YbSi (Cmcm): calculated and measured properties

Density: lab: 8.169 g/cm³ (X-ray) | calculated: r²SCAN 7.294 g/cm³; GGA-PBE 7.173 g/cm³
Formation energy: lab: -102.2 kJ/mol, or -0.5296 eV/atom (formation enthalpy, 298 K, Knudsen effusion mass spectrometry and weight loss) | calculated: r²SCAN -0.693 eV/atom; GGA-PBEsol -0.626 eV/atom; PET-OMat-S (machine-learned potential) -0.817 eV/atom